Computed values

PBE+U run on Cr6LiNa2O13 (No. 12) finished: cell length a = 14.68 angstrom, lattice parameter b = 3.720 angstrom, length of lattice vector c = 9.346 angstrom, conventional unit cell angle β = 101.3 °
WC run on Sc2GeSiO7 (No. 8) finished: electron effective mass m* = 2.36 m0
PET-OMat-S (machine-learned potential) run on TaRuN2 (P-6) finished: ΔHf = -0.20 eV per atom
PW91 run on CdPb4Se3Te2 (No. 8) (remark: doubtful) finished: electron effective mass m* = 0.18 m0
DFT (PBEsol) run on zinc-blende chromium monoselenide finished: ΔHf = -0.01 eV per atom
HSE06@PBE run on SnGeO3 (No. 155) finished: theoretical bandgap energy = 1.41 eV
rSCAN run on Al (Fm-3m), at 3 GPa finished: density of electronic states g(E) within roughly 0.2 eV on either side of the Fermi level = 0.346 states/eV per atom, mean Fermi velocity ⟨vF⟩ = 15.37 10⁵ m/s
MACE-MPA-0 (machine-learned potential) run on VAsBr (No. 65), at 1 GPa (remark: doubtful: it relaxed to a cell whose proportions differ from the given one's by over 8%) finished: volume = 22.8 Å³/atom
DFT (PBE) run on Zr3HfSe8 (No. 115), at 1 GPa finished: theoretical bandgap energy = 0.30 eV
DFT (PBE) run on AlGa3P4 (No. 38), -2% biaxial strain in the (001) plane finished: distance from Al to its farthest first-shell neighbor = 2.364 angstrom, lattice strain Δd/d0 of the (001) planes = 1.742 %
PET-MAD-S 1.6 (machine-learned potential) run on Au4MgS6 (No. 166) finished: minimum optical phonon frequency ω_min at the Γ point (imaginary modes negative) = -60.92 cm-1
MACE-MPA-0 (machine-learned potential) run on L21 GaZrCo2 finished: Voigt–Reuss–Hill shear modulus = 75.53 GPa, aggregate Young's modulus Y (VRH) = 198.2 GPa, elastic stiffness c11 = 238.7 GPa, elastic stiffness c12 = 144.8 GPa, elastic stiffness c44 = 103.9 GPa, Poisson's ratio νH in the Hill approximation = 0.312
r2SCAN meta-GGA run on RbAgIn2Br8 (P-1), at 2 GPa finished: electron effective mass m* = 0.40 m0
DFT (PBEsol) run on ZnMg3Se4 (No. 166) finished: bulk modulus B0 = 69 GPa
DFT (PBE) run on GeSi3 (No. 160), +1% biaxial strain in the (0001) plane finished: minimum optical phonon frequency ω_min at the Γ point (imaginary modes negative) = 94.70 cm-1
DFT (PBEsol) run on hexagonal lanthanum oxysulphide (No. 164), +1.2% biaxial strain in the (11-20) plane finished: volume = 19.5 Å³/atom; vs experimental value: unstrained La2O2S (P-3m1): volume 19.70 Å³/atom (diffraction)
DFT (PBEsol) run on LiCu2Ni (No. 123) finished: density of electronic states g(E) within roughly 0.2 eV on either side of the Fermi level = 0.475 states/eV per atom, mean Fermi velocity ⟨vF⟩ = 4.940 10⁵ m/s
MACE-MPA-0 (machine-learned potential) run on Co3Rh (No. 65), +1.6% biaxial strain in the (010) plane finished: volume = 12.2 Å³/atom
DFT-LDA run on Heusler Fe2MnSi finished: volume = 10.3 Å³/atom; vs experimental value: volume 10.92 Å³/atom (diffraction)
DFT (PBEsol) run on NbTaN2 (No. 25), at 3 GPa finished: theoretical bandgap energy = 0.00 eV
DFT (PBE) run on YLaN2 (No. 123) finished: volume = 16.8 Å³/atom
HSE06@PBE run on Ga6In2Te3Se5 (No. 156), at 2 GPa finished: theoretical bandgap energy = 1.04 eV
MACE-MPA-0+D3(BJ) (machine-learned potential) run on HgCu2SiSe4 (No. 82) finished: volume = 22.5 Å³/atom
DFT (PBE) run on T′-PdLa2O4 (No. 139) finished: volume = 15.0 Å³/atom; vs experimental value: volume 14.82 Å³/atom (diffraction)